PET-OMAD-S (machine-learned potential) run on o-hafnium oxide (Pca21) finished: cell volume per atom = 10.9 Å³ per atom; vs lab value: HfO2 (P21/c): volume 11.53 Å³/atom (diffraction)
r²SCAN+rVV10 run on tetragonal NbP (niobium phosphide) (I41md) finished: cell volume per atom = 16.0 Å³ per atom